Simulation summary

* cubic dicalcium germanide: hybrid DFT (HSE06) calculated least direct gap 1.08 eV
* YTi2O4 (yttrium titanium oxide) [Cmcm]: DFT (r2SCAN) calculated least direct gap 0.28 eV
* CuScS2 (copper scandium sulfide) [P3m1]: r2SCANh calculated least direct gap 2.46 eV, density 3.94 g/cm³, energy above competing phases -28 meV/atom; vs expt.: smallest direct gap 2.3 eV (optical absorption)
* Mg2RbHTe2 [P4/mmm]: r2SCAN+rVV10 calculated least direct gap 2.58 eV
* LiNbO3-type nickel titanium oxide: r2SCAN+rVV10 calculated least direct gap 2.25 eV
* ordered Cs0.5Li0.5Br [P4/nmm]: hybrid DFT (HSE06) calculated least direct gap 5.84 eV
* PbPtCl6 [F-43m]: hybrid DFT (HSE06) calculated least direct gap 2.92 eV
* PbGeS3 [P21/c]: DFT-PBE calculated least direct gap 1.96 eV; vs expt.: band gap 2.57 eV (monoclinic)
* Pb2CdBr6 (lead cadmium bromide) [P-3]: hybrid DFT (HSE06) calculated least direct gap 3.96 eV
* C5H4Se3 [Cmc21]: r2SCAN+D4 calculated least direct gap 1.68 eV
* CuW3TeI5 [P-1]: DFT (r2SCAN) calculated least direct gap 1.80 eV
* CuMnF4 (copper manganese fluoride) [Pc]: r2SCAN+U calculated least direct gap 1.38 eV
* caesium aluminate [Fd-3m]: hybrid DFT (HSE06) calculated least direct gap 6.15 eV, density 4.75 g/cm³, energy above competing phases -148 meV/atom
* KTiIO6 [P312]: DFT-PBE calculated least direct gap 2.06 eV
* barium metatantalate [P-31m]: hybrid DFT (HSE06) calculated least direct gap 6.13 eV; vs expt.: BaTa2O6 (tetragonal, P4/mbm): band gap 3.8 eV
* TiICl2 [Cmcm]: r2SCAN+U+rVV10 calculated least direct gap 1.59 eV